NiPt2Cu (Pmmm) by rev-vdW-DF2+SOC → DOS within ~0.2 eV of E_F 1.217 states/eV per atom, maximum spin magnetic moment on a single atom 0.666 Bohr magnetons, largest magnitude of the atomic orbital moment μ_L 0.082 Bohr magnetons
tetracobalt nitride (Co4N) (Pm-3m, No. 221), +3% equibiaxial strain in (111), other strain components zero by GGA-PBEsol → DOS within ~0.2 eV of E_F 1.366 states/eV per atom, spin polarization near the Fermi level -81.11 %, maximum spin magnetic moment on a single atom 1.957 Bohr magnetons, elastic strain energy 28.79 meV atom⁻¹, mean in-plane stress σ_∥ (positive = tensile) 14.37 GPa [observed: Co4N (Pm-3m): ordered moment = 1.75 μB (film, for Co, 17 K, polarised neutron reflectivity at 0.5 T)]